Simulation summary

We ran r2SCAN+D4 on trigonal MoTe2 [P-3m1] (no spin) and found that its ΔEf is 0.04 eV atom⁻¹. Experiment gives MoTe2 (P21/m) a formation enthalpy of -84 kJ/mol (powder, 298.15 K, quoted from O'Hare and Hope). We ran DFT-r2SCAN on alpha-quartz SiO2 and found that its ΔEf is -3.02 eV atom⁻¹. Measurements on SiO2 (P3221) find a formation enthalpy of -910.6 kJ/mol, or -3.146 eV/atom (298.15 K, CODATA key value).